Benchmark for PdC10N2H8Br2Cl2 (P-1)

Volume: calculated: rVV10 13.7 Å³/atom; HSE06+D3(BJ) 13.76 Å³/atom; r2SCAN+D3(BJ)-ATM 13.91 Å³/atom; PET-MAD-S 1.6+D3(BJ) (machine-learned potential) 13.87 Å³/atom; r2SCAN+D3(BJ) 13.72 Å³/atom; r2SCAN+rVV10 13.59 Å³/atom | measured: 14.00 Å³/atom (150 K, diffraction)